First-principles data

At the PBEsol level, monoclinic UCrO₄ (P2₁/c, #14) shows a cell volume per atom of 12.2 Å³/atom. In the lab, UCrO4 (Pbcn) shows a volume of 12.09 Å³/atom (diffraction). According to r2SCAN, CdCu2O3 (Pmmn) has a cell volume per atom of 11.9 Å³/atom. According to PET-OMat-S+D3(BJ) (machine-learned potential), monoclinic Hf₄Se₇S (Pm, #6) has a cell volume per atom of 24.3 Å³/atom. At the r2SCAN level, hexagonal YHg₃ (P6₃/mmc, #194) shows a cell volume per atom of 23.4 Å³/atom. Experimentally, it has a volume of 22.56 Å³/atom (diffraction). According to MACE-MPA-0 (machine-learned potential), orthorhombic Ca₂Pt₂Ge (Fdd2, #43) has a cell volume per atom of 21.8 Å³/atom. At the HSE06 level, Cr3OsS4 (P-1) shows a cell volume per atom of 13.8 Å³/atom. At the HSE06 level, cubic FeSeS (P2₁3, #198) shows a cell volume per atom of 14.7 Å³/atom. According to SevenNet-0 (machine-learned potential), MgCdB4 (Pmmm) has a cell volume per atom of 10.4 Å³/atom.